DFT results

We ran r²SCAN on a neutral potassium vacancy (VK) (site 2 of 2) in K2CoSnO4 in I-4 (32-atom cell) and found that its average outward displacement of the defect's nearest neighbors is 0.070 Å and its maximum atomic displacement in the host lattice is 0.233 Å.
When CaPd2Sn in Pmmn is calculated with r²SCAN, the unit cell dimension a is 4.602 Å, the unit-cell parameter b is 6.921 Å and the lattice parameter c is 5.359 Å.
When a neutral cadmium antisite on the magnesium site (CdMg) in Mg2Cd3ZnTe6 in P-4m2 (24-atom cell, from the pure elements) is calculated with GGA-PBEsol, the formation enthalpy is 0.9 eV.
When Sb substituting for S (site 2 of 2) in Sn2S3Se in C2 (1 in 18) is calculated with optB88-vdW (remark: doubtful: it relaxed to a cell whose proportions differ from the given one's by over 8%), the net spin magnetic moment per cell is 1 μB and the highest spin moment of any atom is 0.592 μB.
We ran HSE on a mercury-for-aluminum substitution (HgAl) in AgCd2AlS4 in I-42m (1 in 4) and found that its theoretical maximum bandgap in the neighbourhood of the Fermi energy is 1.771 eV, its theoretical occupied-unoccupied gap is 0.000 eV and its highest spin moment of any atom is 0.122 μB.
When ZnHfN2 in I-42d is calculated with HSE, the theoretical Eg^dir is 3.831 eV.
When a tin-for-gallium substitution (SnGa) in Hf4FeGa in P4/mcc (1 in 4) is calculated with r2SCAN+rVV10, the electronic density of states near the Fermi level (within about 0.4 eV) is 0.933 states/eV per atom.
We ran GGA-PBEsol on a neutral barium vacancy (VBa) in BaAlSnH in P3m1 (36-atom cell) (remark: doubtful: the moment doesn't fit the electron count, so bands are partly filled on this k-mesh) and found that its net spin magnetic moment per cell is 1.25 μB and its highest spin moment of any atom is 0.089 μB.
When SrCaSe3S in Aem2 is calculated with mBEEF, the mh* (harmonic average over directions) is 0.503 m0 and the mixing enthalpy with respect to P4/nbm SrCaSe4 and P4/nbm SrCaS4 is 11.09 meV atom⁻¹.
We ran HSE on the (001) face of pyrite-type PbO2 (10.8 Å film) (remark: doubtful: it includes the strain energy of another functional's geometry) and found that its surface energy γ is 1.0 J m-2.
When Sr4SiGeF16 in C2/m is calculated with HSE, the volume per atom is 15 Å^3/atom.
We ran HSE on the (010) face of Zr2TiN2 in C2/m (6.9 Å film) and found that its theoretical E_gap is 0.0 eV.
Experimentally, undoped La3NbO7 (phase not stated) has a band gap of 3.9 eV (powder). We ran HISS on a calcium-for-lanthanum substitution (CaLa) (4-fold site) in La3NbO7 in Cmcm (16.7% Ca) (remark: doubtful: the run may have ended in a false, metastable or unconverged electronic or spin state) and found that its theoretical maximum bandgap in the neighbourhood of the Fermi energy is 4.585 eV, its theoretical occupied-unoccupied gap is 0.000 eV and its highest spin moment of any atom is 0.138 μB.
We ran PET-MAD-S 1.6 (machine-learned potential) on Ta5W3 in R32 and found that its Voigt–Reuss–Hill shear modulus is 85.62 GPa, its Young's modulus (Voigt–Reuss–Hill average) is 223.4 GPa, its largest normal-mode wavenumber at the simulation cell's Brillouin-zone center is 212.0 cm-1, its mixing energy relative to Ta and W in the Pm-3n structure is -20.09 meV atom⁻¹, its isotropic Poisson ratio (VRH) is 0.305 and its polycrystalline longitudinal sound velocity is 4.202 km s⁻¹.
We ran HSE03 on the (110) face of Sc4PdAg3 in P4/mmm (11.8 Å film) (remark: doubtful: the k-mesh, or the interpolation on it, may be too coarse) and found that its electronic density of states near the Fermi level (within about 0.2 eV) is 0.699 states/eV per atom.
We ran optB88-vdW on L12 VRh3 and found that its electronic density of states near the Fermi level (within about 0.4 eV) is 0.793 states/eV per atom.
Experiment gives AgAlO2 (P63/mmc) a volume of 11.09 Å³/atom (diffraction). We ran r2SCAN+D4 on delafossite AgAlO2 in R-3m and found that its volume per atom is 11 Å^3/atom.
We ran HSE12 on the (11-20) face of RuO3 in P6_322 (7.1 Å film) (remark: doubtful) and found that its theoretical Eg^dir is 0.430 eV.
We ran r2SCAN+rVV10 on TiNbZn6 in P4/mmm and found that its volume per atom is 15 Å^3/atom.
We ran r²SCAN on the (100) face of CdHg2SeTe2 in Imm2 (4.5 Å film) and found that its ionization potential (IP) is 5.4 eV.
We ran HSE06+D3 on an atomically thin sheet of Sn3GeSSe7 in Cm (2 layers) (remark: doubtful) and found that its ionization potential (IP) is 6.4 eV.
When the (101) surface of Ti4FeRh in P4/mmm (11.4 Å film) is calculated with BEEF-vdW, the electronic density of states near the Fermi level (within about 0.2 eV) is 0.939 states/eV per atom.
We ran r²SCAN on an arsenic-for-indium substitution (AsIn) in InSb in P3m1 (1 in 18) and found that its net spin magnetic moment per cell is 0.002 μB and its highest spin moment of any atom is 0.000 μB.
We ran r²SCAN on the (0001) face of Ti3Mo2 in R-3m (4.6 Å film) and found that its workfunction is 3.6 eV.